Relaxed structures from a DFT study of Ni on B's site in BN (F-43m)

They can include metastable forms and reference structures, such as a clean host or a free molecule. Learned potentials proposed many of the starting structures, and made any amorphous part.

A periodic cell (B63N64Ni, charge -1, net moment 2 μB), relaxed in HSE06:
128
Lattice="-7.2194 0 7.2194 0 7.2194 7.2194 -7.2194 7.2194 0" pbc="T T T"
N -2.707 2.706 2.709
N -4.512 4.512 2.708
N -6.319 6.319 2.707
N -8.119 8.119 2.706
B -5.419 1.799 3.619
B -3.61 3.609 3.613
B -5.418 5.418 3.608
B -1.8 5.419 3.619
B -7.219 7.219 3.604
B -9.02 9.019 3.608
N -4.513 2.705 4.515
N -6.317 4.513 4.512
N -2.706 4.513 4.515
N -8.122 6.316 4.511
N -4.514 6.317 4.512
N -9.925 8.12 4.512
N -6.316 8.121 4.511
N -8.121 9.924 4.512
B -5.419 3.608 5.419
B -7.22 5.414 5.414
B -3.608 5.419 5.419
B -9.024 7.218 5.414
B -5.415 7.22 5.415
B -10.83 9.019 5.419
B -7.218 9.023 5.414
B -9.02 10.829 5.419
N -6.322 2.712 6.32
N -8.123 4.515 6.316
N -4.513 4.513 6.316
N -9.923 6.315 6.316
N -6.317 6.317 6.317
N -2.712 6.322 6.32
N -11.727 8.115 6.32
N -8.121 8.12 6.317
N -4.515 8.123 6.316
N -9.926 9.925 6.316
N -6.315 9.922 6.316
N -8.116 11.725 6.32
B -7.222 3.608 7.223
B -9.025 5.413 7.222
B -5.414 5.414 7.222
B -10.831 7.216 7.223
B -7.219 7.219 7.221
B -3.608 7.222 7.223
B -12.618 9.04 7.248
B -9.024 9.024 7.221
B -5.413 9.024 7.222
B -10.829 10.829 7.225
B -7.216 10.829 7.223
B -9.04 12.617 7.248
N -8.123 2.715 8.121
N -9.925 4.513 8.125
N -6.317 4.514 8.123
N -11.724 6.315 8.121
N -8.121 6.317 8.123
N -4.515 6.316 8.123
N -9.924 8.121 8.123
N -6.318 8.12 8.123
N -2.715 8.122 8.121
N -11.711 9.946 8.122
N -8.122 9.923 8.123
N -4.513 9.924 8.125
N -9.947 11.711 8.122
N -6.316 11.722 8.121
N -13.419 8.24 8.242
N -8.239 13.417 8.242
B -9.021 3.61 9.025
B -10.828 5.417 9.025
B -7.219 5.414 9.029
B -12.62 7.243 9.037
B -9.024 7.219 9.029
B -5.414 7.218 9.029
B -14.415 9.038 9.037
B -10.826 9.027 9.029
B -7.219 9.024 9.029
B -3.61 9.021 9.025
B -12.631 10.832 9.029
B -9.027 10.825 9.029
B -5.417 10.827 9.025
B -10.832 12.63 9.029
B -7.243 12.619 9.037
B -9.038 14.414 9.037
N -8.122 4.514 9.929
N -9.924 6.317 9.929
N -6.316 6.316 9.928
N -11.712 8.122 9.944
N -8.122 8.122 9.927
N -4.514 8.121 9.929
N -13.535 9.945 9.944
N -9.928 9.927 9.924
N -6.317 9.923 9.929
N -11.73 11.73 9.925
N -8.123 11.712 9.944
N -9.945 13.535 9.944
B -10.832 7.226 10.828
B -7.219 7.219 10.84
B -12.631 9.027 10.831
B -9.03 9.03 10.825
B -14.432 10.825 10.828
B -10.829 10.828 10.829
B -7.226 10.832 10.828
B -12.628 12.627 10.825
B -9.027 12.63 10.831
B -10.826 14.431 10.828
N -8.116 6.323 11.739
N -9.955 8.126 11.704
N -6.323 8.115 11.739
N -11.732 9.925 11.727
N -8.126 9.955 11.704
N -13.532 11.702 11.705
N -9.926 11.732 11.727
N -11.703 13.531 11.705
B -9.054 7.258 12.619
B -10.836 9.032 12.631
B -7.259 9.055 12.619
B -12.625 10.821 12.631
B -9.032 10.836 12.631
B -14.4 12.602 12.619
B -10.821 12.625 12.632
B -12.604 14.399 12.619
N -8.293 8.294 13.405
N -13.366 13.363 13.406
N -9.959 9.959 13.536
N -11.699 11.698 13.536
Ni -7.22 7.219 14.365
B -9.056 9.056 14.416
B -10.829 10.829 14.434
B -12.602 12.601 14.416

A periodic cell (B63N64Ni, charge -2, net moment 1 μB), relaxed in HSE06:
128
Lattice="-7.2194 0 7.2194 0 7.2194 7.2194 -7.2194 7.2194 0" pbc="T T T"
N -2.706 2.705 2.705
N -4.513 4.513 2.705
N -6.319 6.319 2.716
N -8.12 8.118 2.716
B -3.61 3.609 3.61
B -5.42 5.42 3.609
B -7.219 7.219 3.605
B -9.019 9.017 3.609
N -4.513 2.705 4.513
N -6.316 4.512 4.513
N -2.706 4.513 4.513
N -8.123 6.315 4.515
N -4.511 6.317 4.514
N -9.928 8.121 4.514
N -6.316 8.122 4.515
N -8.123 9.926 4.513
B -5.42 3.605 5.422
B -7.22 5.412 5.414
B -3.603 5.421 5.423
B -9.027 7.217 5.415
B -5.411 7.221 5.415
B -10.836 9.017 5.423
B -7.218 9.026 5.414
B -9.019 10.833 5.422
N -6.32 2.711 6.32
N -8.123 4.514 6.315
N -4.511 4.513 6.317
N -9.926 6.316 6.316
N -6.317 6.317 6.317
N -2.706 6.321 6.321
N -11.733 8.117 6.321
N -8.122 8.121 6.318
N -4.513 8.122 6.316
N -9.927 9.925 6.317
N -6.316 9.924 6.316
N -8.119 11.727 6.32
B -7.22 3.602 7.221
B -9.027 5.412 7.219
B -5.411 5.412 7.223
B -10.84 7.218 7.221
B -7.219 7.219 7.221
B -3.599 7.22 7.221
B -9.027 9.026 7.223
B -5.411 9.026 7.219
B -10.829 10.828 7.231
B -7.218 10.836 7.222
B -12.63 9.032 7.259
B -9.028 12.625 7.26
N -8.119 2.714 8.117
N -9.927 4.513 8.12
N -6.315 4.514 8.123
N -11.73 6.321 8.117
N -8.121 6.317 8.12
N -4.513 6.315 8.122
N -9.926 8.122 8.122
N -6.317 8.12 8.12
N -2.709 8.117 8.117
N -11.709 9.949 8.125
N -8.123 9.923 8.123
N -4.511 9.925 8.12
N -9.949 11.708 8.125
N -6.32 11.724 8.117
N -13.404 8.264 8.277
N -8.254 13.393 8.277
B -9.019 3.606 9.017
B -10.835 5.421 9.017
B -7.218 5.412 9.027
B -9.027 7.22 9.027
B -5.411 7.217 9.027
B -12.634 7.251 9.032
B -14.411 9.029 9.033
B -10.829 9.027 9.032
B -7.22 9.026 9.027
B -3.603 9.017 9.017
B -12.631 10.829 9.033
B -9.027 10.828 9.033
B -5.42 10.831 9.017
B -10.829 12.63 9.032
B -7.247 12.628 9.033
B -9.024 14.406 9.032
N -8.123 4.512 9.924
N -9.927 6.317 9.924
N -6.315 6.315 9.923
N -8.123 8.123 9.923
N -4.511 8.121 9.924
N -9.927 9.927 9.926
N -6.316 9.925 9.924
N -11.731 11.73 9.926
N -11.707 8.122 9.951
N -13.536 9.953 9.953
N -8.122 11.704 9.953
N -9.951 13.534 9.951
B -9.019 5.421 10.832
B -10.83 7.23 10.829
B -7.219 7.219 10.835
B -12.629 9.029 10.831
B -9.029 9.03 10.829
B -5.42 9.017 10.832
B -14.429 10.827 10.829
B -10.829 10.829 10.831
B -7.229 10.83 10.829
B -12.628 12.627 10.829
B -9.029 12.627 10.831
B -10.827 14.427 10.829
N -8.119 6.32 11.722
N -9.954 8.124 11.703
N -6.319 8.118 11.722
N -11.731 9.926 11.73
N -8.123 9.955 11.701
N -13.535 11.702 11.701
N -9.927 11.731 11.73
N -11.704 13.533 11.703
B -9.029 7.257 12.622
B -10.829 9.03 12.631
B -7.254 9.034 12.621
B -12.627 10.827 12.63
B -9.03 10.829 12.63
B -14.404 12.623 12.621
B -10.829 12.626 12.631
B -12.629 14.4 12.622
N -8.272 8.282 13.374
N -13.386 13.375 13.374
N -9.953 9.954 13.534
N -11.704 11.703 13.534
Ni -7.219 7.219 14.422
B -9.022 9.026 14.406
B -10.829 10.828 14.426
B -12.636 12.631 14.406

A periodic cell (B63N64Ni, charge +3), relaxed in HSE06 with forces of up to 0.12 eV/Å left:
128
Lattice="-7.2194 0 7.2194 0 7.2194 7.2194 -7.2194 7.2194 0" pbc="T T T"
B -1.845 1.842 0.024
B -3.61 3.61 0.012
B -5.374 5.376 0.024
Ni -7.219 7.219 0.055
B -1.854 0.025 1.842
B -3.622 1.816 1.813
B -0.022 1.852 1.843
B -5.405 3.599 1.811
B -1.814 3.619 1.812
B -7.198 5.365 1.843
B -3.598 5.402 1.812
B -5.365 7.193 1.842
N -2.708 2.707 2.704
N -4.511 4.511 2.705
N -6.318 6.318 2.703
N -8.121 8.119 2.704
B -3.613 0.021 3.613
B -5.405 1.816 3.596
B -1.814 1.815 3.616
B -7.2 3.605 3.613
B -3.609 3.609 3.606
B -0.019 3.613 3.612
B -9.026 5.412 3.625
B -5.406 5.404 3.616
B -1.815 5.403 3.596
B -7.219 7.219 3.621
B -3.606 7.197 3.613
B -5.412 9.025 3.624
N -4.51 2.709 4.507
N -6.315 4.513 4.51
N -2.708 4.509 4.508
N -8.122 6.316 4.508
N -4.514 6.315 4.508
N -9.926 8.123 4.509
N -6.316 8.122 4.509
N -8.122 9.925 4.509
B -5.378 0.036 5.374
B -7.186 1.84 5.373
B -3.597 1.816 5.4
B -9.024 3.617 5.42
B -5.405 3.619 5.401
B -1.813 3.598 5.4
B -10.82 5.415 5.42
B -7.218 5.418 5.417
B -3.623 5.403 5.399
B -0.033 5.379 5.374
B -9.02 7.221 5.417
B -5.419 7.217 5.417
B -1.841 7.181 5.375
B -7.221 9.02 5.418
B -3.618 9.023 5.42
B -5.415 10.821 5.42
N -6.312 2.712 6.314
N -8.121 4.511 6.316
N -4.513 4.512 6.312
N -9.927 6.318 6.316
N -6.316 6.315 6.315
N -2.716 6.31 6.311
N -11.723 8.127 6.311
N -8.123 8.121 6.314
N -4.512 8.12 6.316
N -9.925 9.927 6.312
N -6.317 9.926 6.316
N -8.127 11.726 6.313
B -5.366 1.85 7.178
B -7.218 3.624 7.218
B -3.611 3.609 7.186
B -9.02 5.419 7.221
B -5.418 5.418 7.218
B -1.852 5.369 7.179
B -10.814 7.221 7.218
B -7.219 7.219 7.218
B -3.625 7.218 7.218
B -9.02 9.02 7.218
B -5.419 9.019 7.221
B -7.221 10.813 7.217
N -8.12 2.709 8.121
N -9.924 4.512 8.12
N -6.316 4.51 8.12
N -11.725 6.317 8.123
N -8.121 6.317 8.121
N -4.511 6.315 8.12
N -9.927 8.122 8.12
N -6.317 8.12 8.121
N -2.714 8.121 8.123
N -11.714 9.943 8.136
N -8.123 9.927 8.121
N -4.514 9.925 8.12
N -9.945 11.713 8.134
N -6.319 11.728 8.12
N -13.401 8.254 8.227
N -8.257 13.403 8.228
B -5.416 3.627 9.028
B -7.221 5.418 9.02
B -3.627 5.416 9.027
B -9.02 7.217 9.021
B -5.418 7.22 9.02
B -10.811 9.022 9.027
B -7.217 9.019 9.02
B -9.023 10.812 9.027
N -8.122 4.512 9.924
N -9.926 6.315 9.924
N -6.318 6.317 9.927
N -11.714 8.129 9.942
N -8.121 8.12 9.927
N -4.513 8.122 9.925
N -13.528 9.943 9.942
N -9.924 9.925 9.931
N -6.316 9.926 9.923
N -11.733 11.733 9.931
N -8.129 11.714 9.943
N -9.944 13.528 9.942
B -5.418 5.418 10.821
B -7.219 7.219 10.814
B -9.021 9.02 10.821
B -10.829 10.828 10.834
N -8.126 6.312 11.724
N -9.931 8.125 11.727
N -6.313 8.125 11.724
N -11.73 9.927 11.737
N -8.126 9.931 11.726
N -13.532 11.726 11.726
N -9.928 11.729 11.737
N -11.727 13.531 11.727
N -8.203 8.2 13.443
N -13.454 13.457 13.444
N -9.933 9.932 13.539
N -11.725 11.725 13.537

A periodic cell (B63N64Ni, charge -3), relaxed in HSE06 with forces of up to 0.17 eV/Å left:
128
Lattice="-7.2194 0 7.2194 0 7.2194 7.2194 -7.2194 7.2194 0" pbc="T T T"
N -2.707 2.703 2.7
N -4.516 4.512 2.702
N -6.327 6.318 2.711
N -8.122 8.114 2.711
B -3.613 3.605 3.606
B -5.428 5.421 3.601
B -7.223 7.217 3.599
B -9.019 9.01 3.602
N -4.516 2.704 4.51
N -6.321 4.511 4.509
N -2.71 4.51 4.508
N -8.127 6.312 4.511
N -4.517 6.313 4.51
N -9.929 8.117 4.51
N -6.319 8.121 4.511
N -8.127 9.922 4.509
B -5.429 3.601 5.421
B -7.226 5.408 5.41
B -3.607 5.42 5.422
B -9.031 7.213 5.41
B -5.416 7.218 5.408
B -10.838 9.011 5.422
B -7.221 9.025 5.408
B -9.02 10.831 5.421
N -6.324 2.713 6.317
N -8.129 4.512 6.311
N -4.519 4.511 6.312
N -9.928 6.311 6.31
N -6.322 6.315 6.314
N -2.72 6.317 6.315
N -11.725 8.115 6.317
N -8.123 8.118 6.313
N -4.519 8.118 6.311
N -9.929 9.921 6.313
N -6.319 9.92 6.312
N -8.125 11.72 6.316
B -7.223 3.598 7.217
B -9.031 5.409 7.215
B -5.417 5.408 7.22
B -10.84 7.217 7.217
B -7.223 7.217 7.218
B -3.603 7.216 7.217
B -12.646 9.012 7.247
B -9.03 9.023 7.219
B -5.414 9.024 7.214
B -10.833 10.827 7.227
B -7.225 10.836 7.215
B -9.021 12.639 7.248
N -8.121 2.712 8.113
N -9.93 4.511 8.116
N -6.318 4.51 8.121
N -11.728 6.319 8.111
N -8.123 6.315 8.118
N -4.52 6.312 8.117
N -9.928 8.123 8.12
N -6.32 8.119 8.117
N -2.719 8.115 8.114
N -8.127 9.921 8.119
N -4.518 9.921 8.119
N -11.707 9.951 8.119
N -9.959 11.7 8.122
N -6.327 11.718 8.114
N -13.387 8.272 8.273
N -8.279 13.38 8.272
B -9.019 3.603 9.011
B -10.839 5.422 9.011
B -7.22 5.407 9.025
B -12.649 7.245 9.012
B -9.032 7.219 9.024
B -5.415 7.212 9.025
B -14.413 9.009 9.01
B -10.837 9.028 9.03
B -7.227 9.024 9.025
B -3.608 9.011 9.013
B -12.631 10.822 9.03
B -9.032 10.83 9.029
B -5.427 10.833 9.013
B -10.83 12.627 9.028
B -7.253 12.642 9.009
B -9.018 14.405 9.011
N -8.125 4.51 9.921
N -9.929 6.313 9.92
N -6.32 6.313 9.92
N -8.128 8.119 9.919
N -4.519 8.12 9.921
N -9.93 9.925 9.924
N -6.32 9.921 9.918
N -11.733 11.728 9.923
N -11.708 8.121 9.95
N -13.539 9.951 9.95
N -8.127 11.7 9.951
N -9.957 13.531 9.951
B -9.018 5.421 10.831
B -10.834 7.229 10.826
B -7.225 7.216 10.836
B -12.631 9.028 10.823
B -9.033 9.026 10.831
B -5.428 9.013 10.833
B -14.428 10.826 10.828
B -10.834 10.825 10.828
B -7.236 10.825 10.827
B -12.631 12.625 10.83
B -9.033 12.624 10.824
B -10.834 14.422 10.826
N -8.123 6.316 11.719
N -9.959 8.121 11.699
N -6.324 8.114 11.717
N -11.734 9.923 11.729
N -8.127 9.951 11.7
N -13.536 11.701 11.699
N -9.931 11.727 11.726
N -11.708 13.532 11.7
B -9.018 7.247 12.642
B -10.828 9.027 12.628
B -7.252 9.01 12.643
B -12.632 10.829 12.627
B -9.034 10.821 12.626
B -14.413 12.641 12.644
B -10.837 12.623 12.625
B -12.649 14.407 12.642
N -8.281 8.276 13.378
N -13.384 13.376 13.377
N -9.958 9.953 13.532
N -11.707 11.701 13.531
Ni -7.223 7.214 14.42
B -9.014 9.007 14.408
B -10.835 10.825 14.421
B -12.653 12.644 14.409

A periodic cell (B63N64Ni, charge +3, net moment 2 μB), relaxed in HSE06 with forces of up to 0.23 eV/Å left:
128
Lattice="-7.2194 0 7.2194 0 7.2194 7.2194 -7.2194 7.2194 0" pbc="T T T"
B -1.855 1.855 0.001
B -5.365 5.363 0.001
B -1.842 0.019 1.833
B -3.618 1.81 1.808
B -0.016 1.845 1.834
B -1.81 3.618 1.808
B -7.203 5.373 1.835
B -3.601 5.409 1.808
B -5.377 7.2 1.833
N -2.708 2.708 2.712
N -4.511 4.51 2.711
N -6.318 6.317 2.705
N -8.12 8.121 2.705
B -3.61 0.008 3.607
B -5.412 1.806 3.608
B -1.81 1.81 3.611
B -7.212 3.609 3.608
B -3.61 3.609 3.61
B -0.008 3.61 3.608
B -9.024 5.413 3.615
B -5.409 5.408 3.611
B -1.807 5.412 3.608
B -7.22 7.219 3.612
B -3.609 7.209 3.608
B -5.414 9.025 3.615
N -4.512 2.706 4.515
N -6.316 4.513 4.513
N -2.707 4.511 4.515
N -8.121 6.317 4.512
N -4.514 6.316 4.513
N -9.925 8.122 4.512
N -6.318 8.12 4.511
N -8.122 9.925 4.512
B -7.216 1.844 5.385
B -3.602 1.808 5.407
B -9.028 3.621 5.41
B -5.41 3.617 5.407
B -1.809 3.601 5.407
B -10.817 5.409 5.41
B -7.218 5.416 5.41
B -3.617 5.41 5.406
B -12.596 7.224 5.386
B -9.023 7.22 5.41
B -5.416 7.219 5.41
B -1.843 7.213 5.387
B -7.221 9.021 5.41
B -3.622 9.028 5.41
B -5.41 10.816 5.41
B -7.222 12.593 5.385
N -6.318 2.713 6.318
N -8.122 4.514 6.319
N -4.513 4.513 6.317
N -9.925 6.316 6.32
N -6.317 6.317 6.319
N -2.712 6.317 6.319
N -11.727 8.12 6.319
N -8.121 8.12 6.32
N -4.514 8.122 6.32
N -9.926 9.925 6.316
N -6.317 9.924 6.319
N -8.119 11.724 6.319
B -5.379 1.841 7.194
B -7.22 3.623 7.218
B -3.609 3.609 7.2
B -9.022 5.416 7.216
B -5.417 5.417 7.215
B -1.84 5.377 7.193
B -10.816 7.218 7.218
B -7.219 7.218 7.213
B -3.622 7.22 7.218
B -9.022 9.021 7.214
B -5.417 9.022 7.216
B -7.218 10.814 7.218
B -3.609 10.828 7.218
N -8.125 2.714 8.123
N -9.926 4.512 8.128
N -6.317 4.514 8.126
N -11.725 6.313 8.122
N -8.122 6.316 8.128
N -4.514 6.317 8.125
N -9.924 8.12 8.126
N -6.317 8.121 8.128
N -2.713 8.124 8.123
N -11.718 9.94 8.132
N -8.122 9.923 8.126
N -4.513 9.925 8.128
N -9.94 11.718 8.132
N -6.314 11.724 8.123
N -13.427 8.233 8.227
N -8.231 13.424 8.227
B -5.414 3.622 9.024
B -7.22 5.418 9.022
B -3.623 5.413 9.023
B -9.021 7.218 9.022
B -5.418 7.219 9.021
B -10.816 9.024 9.023
B -7.218 9.02 9.022
B -9.025 10.815 9.024
B -5.41 10.819 9.027
N -8.122 4.513 9.933
N -9.926 6.316 9.933
N -6.316 6.316 9.934
N -11.719 8.129 9.938
N -8.122 8.122 9.934
N -4.512 8.122 9.933
N -13.53 9.94 9.939
N -9.927 9.926 9.928
N -6.316 9.925 9.933
N -11.731 11.731 9.929
N -8.129 11.718 9.938
N -9.939 13.528 9.938
B -5.413 5.411 10.819
B -7.219 7.219 10.825
B -9.026 9.027 10.819
B -10.829 10.828 10.825
N -8.118 6.319 11.744
N -9.942 8.13 11.722
N -6.32 8.118 11.744
N -11.732 9.925 11.73
N -8.129 9.943 11.721
N -13.529 11.714 11.721
N -9.926 11.732 11.73
N -11.715 13.527 11.722
N -8.249 8.251 13.452
N -9.949 9.949 13.536
N -11.709 11.708 13.536
N -13.41 13.406 13.452
Ni -7.219 7.219 14.418

A periodic cell (B63N64Ni, charge +3), relaxed in DD-RSH-CAM with forces of up to 0.24 eV/Å left:
128
Lattice="-7.2194 0 7.2194 0 7.2194 7.2194 -7.2194 7.2194 0" pbc="T T T"
B -1.841 1.842 0.023
B -3.609 3.609 0.012
B -5.378 5.377 0.022
Ni -7.219 7.219 0.096
B -3.618 1.811 1.81
B -5.408 3.599 1.81
B -1.811 3.619 1.81
B -3.601 5.407 1.81
N -2.708 2.709 2.702
N -4.511 4.51 2.702
N -6.321 6.319 2.694
N -8.117 8.118 2.694
B -3.614 0.019 3.613
B -5.407 1.812 3.596
B -1.813 1.813 3.609
B -7.203 3.603 3.613
B -3.61 3.609 3.603
B -0.016 3.615 3.614
B -9.025 5.412 3.626
B -5.406 5.405 3.609
B -1.812 5.406 3.597
B -7.219 7.218 3.614
B -3.605 7.2 3.613
B -5.413 9.026 3.627
N -4.51 2.708 4.504
N -6.313 4.511 4.505
N -2.709 4.51 4.504
N -8.12 6.318 4.51
N -4.512 6.311 4.505
N -9.926 8.126 4.505
N -6.319 8.119 4.51
N -8.127 9.926 4.505
B -5.382 0.035 5.376
B -7.187 1.836 5.376
B -3.599 1.813 5.397
B -9.021 3.615 5.422
B -5.405 3.62 5.397
B -1.815 3.599 5.397
B -10.823 5.417 5.423
B -7.214 5.416 5.414
B -3.62 5.405 5.397
B -0.032 5.382 5.376
B -9.022 7.223 5.415
B -5.416 7.214 5.414
B -1.837 7.184 5.376
B -7.224 9.022 5.414
B -3.617 9.021 5.422
B -5.418 10.822 5.423
N -6.307 2.715 6.31
N -8.118 4.514 6.316
N -4.51 4.51 6.309
N -9.924 6.319 6.316
N -6.316 6.316 6.314
N -2.715 6.308 6.31
N -11.723 8.131 6.311
N -8.122 8.122 6.314
N -4.514 8.118 6.317
N -9.929 9.927 6.308
N -6.321 9.923 6.317
N -8.131 11.722 6.31
B -5.363 1.855 7.171
B -7.215 3.625 7.216
B -3.609 3.609 7.18
B -9.021 5.417 7.223
B -5.417 5.417 7.214
B -1.856 5.363 7.17
B -10.813 7.222 7.216
B -7.219 7.219 7.219
B -3.625 7.215 7.216
B -9.022 9.021 7.215
B -5.417 9.021 7.223
B -7.223 10.813 7.217
N -8.117 2.712 8.121
N -9.926 4.512 8.124
N -6.315 4.515 8.12
N -11.727 6.32 8.121
N -8.121 6.317 8.121
N -4.514 6.315 8.12
N -9.925 8.122 8.12
N -6.317 8.121 8.121
N -2.711 8.117 8.12
N -11.708 9.949 8.139
N -8.123 9.923 8.12
N -4.513 9.925 8.124
N -9.949 11.708 8.14
N -6.321 11.726 8.121
N -13.379 8.276 8.221
N -8.279 13.381 8.221
B -5.416 3.63 9.027
B -7.223 5.418 9.022
B -3.63 5.416 9.027
B -9.021 7.215 9.022
B -5.419 7.223 9.022
B -10.809 9.022 9.027
B -7.216 9.02 9.023
B -9.022 10.807 9.027
B -7.231 1.859 9.055
B -12.582 7.202 9.054
B -1.856 7.235 9.054
B -7.207 12.579 9.055
N -8.124 4.512 9.926
N -9.927 6.314 9.926
N -6.318 6.317 9.926
N -11.711 8.133 9.945
N -8.121 8.12 9.926
N -4.511 8.124 9.925
N -13.525 9.948 9.946
N -9.924 9.923 9.935
N -6.315 9.925 9.927
N -11.735 11.734 9.935
N -8.133 11.709 9.946
N -9.947 13.524 9.945
B -5.421 5.42 10.826
B -7.219 7.219 10.815
B -9.018 9.018 10.825
B -10.829 10.829 10.836
N -8.125 6.313 11.726
N -9.93 8.123 11.73
N -6.313 8.125 11.726
N -11.731 9.928 11.74
N -8.122 9.929 11.731
N -13.536 11.728 11.73
N -9.927 11.73 11.741
N -11.728 13.535 11.73
N -8.192 8.188 13.458
N -9.932 9.931 13.54
N -11.726 11.725 13.541
N -13.467 13.469 13.457

A periodic cell (B63N64Ni, charge +2, net moment 1 μB), relaxed in DD-RSH-CAM with forces of up to 0.33 eV/Å left:
128
Lattice="-7.2194 0 7.2194 0 7.2194 7.2194 -7.2194 7.2194 0" pbc="T T T"
B -3.61 3.609 0.008
B -1.843 0.017 1.834
B -3.617 1.811 1.812
B -0.013 1.845 1.836
B -5.409 3.6 1.812
B -1.811 3.618 1.812
B -7.206 5.373 1.836
B -3.602 5.408 1.811
B -5.377 7.202 1.834
N -2.709 2.709 2.707
N -4.511 4.51 2.707
N -6.317 6.316 2.703
N -8.121 8.121 2.703
B -3.612 0.015 3.611
B -5.412 1.807 3.609
B -1.811 1.812 3.614
B -7.207 3.607 3.611
B -3.61 3.609 3.611
B -0.012 3.611 3.611
B -9.023 5.414 3.621
B -5.408 5.406 3.614
B -1.807 5.411 3.609
B -7.219 7.219 3.616
B -3.608 7.203 3.611
B -5.415 9.024 3.621
N -4.512 2.707 4.511
N -6.315 4.513 4.51
N -2.707 4.511 4.511
N -8.121 6.317 4.51
N -4.513 6.314 4.51
N -9.926 8.124 4.51
N -6.318 8.12 4.51
N -8.124 9.925 4.51
B -5.379 0.003 5.383
B -7.219 1.842 5.382
B -3.603 1.81 5.407
B -9.026 3.62 5.417
B -5.409 3.616 5.407
B -1.81 3.602 5.407
B -10.818 5.412 5.417
B -7.217 5.416 5.417
B -3.616 5.409 5.407
B -9.022 7.221 5.417
B -5.416 7.217 5.417
B -1.84 7.215 5.383
B -7.221 9.021 5.417
B -3.62 9.025 5.417
B -5.413 10.818 5.417
B -7.219 12.596 5.382
N -6.316 2.712 6.316
N -8.121 4.514 6.317
N -4.511 4.511 6.313
N -9.925 6.317 6.317
N -6.316 6.316 6.316
N -2.711 6.315 6.316
N -11.728 8.122 6.316
N -8.122 8.121 6.316
N -4.514 8.12 6.317
N -9.927 9.926 6.313
N -6.318 9.924 6.317
N -8.122 11.726 6.316
B -5.378 1.841 7.198
B -7.22 3.621 7.22
B -3.61 3.609 7.198
B -9.022 5.417 7.224
B -5.417 5.417 7.218
B -1.841 5.377 7.198
B -10.819 7.218 7.22
B -7.219 7.219 7.221
B -3.62 7.22 7.22
B -9.022 9.021 7.218
B -5.417 9.021 7.224
B -7.219 10.817 7.221
N -8.123 2.714 8.12
N -9.925 4.513 8.125
N -6.317 4.514 8.12
N -11.726 6.315 8.12
N -8.121 6.317 8.122
N -4.513 6.317 8.12
N -9.925 8.12 8.12
N -6.317 8.12 8.123
N -2.713 8.123 8.12
N -11.714 9.944 8.132
N -8.121 9.923 8.12
N -4.513 9.924 8.125
N -9.944 11.713 8.132
N -6.316 11.724 8.12
N -13.413 8.247 8.241
N -8.245 13.41 8.241
B -5.417 3.624 9.025
B -7.221 5.418 9.025
B -3.624 5.416 9.024
B -9.021 7.217 9.025
B -5.418 7.221 9.025
B -10.814 9.022 9.024
B -7.217 9.02 9.025
B -9.022 10.813 9.025
N -8.124 4.515 9.928
N -9.924 6.315 9.928
N -6.318 6.318 9.927
N -11.715 8.13 9.941
N -8.12 8.12 9.927
N -4.514 8.123 9.927
N -13.529 9.944 9.941
N -9.926 9.926 9.927
N -6.315 9.923 9.928
N -11.732 11.731 9.927
N -8.129 11.713 9.941
N -9.943 13.527 9.941
B -5.416 5.415 10.82
B -7.219 7.219 10.825
B -9.023 9.023 10.82
B -10.829 10.829 10.83
N -8.119 6.319 11.736
N -9.943 8.128 11.715
N -6.319 8.119 11.736
N -11.732 9.925 11.73
N -8.127 9.944 11.715
N -13.531 11.712 11.715
N -9.926 11.732 11.73
N -11.715 13.529 11.716
N -8.245 8.248 13.436
N -13.413 13.409 13.436
N -9.948 9.948 13.534
N -11.709 11.709 13.534
Ni -7.219 7.219 14.437
B -9.068 9.068 14.435
B -12.59 12.588 14.435
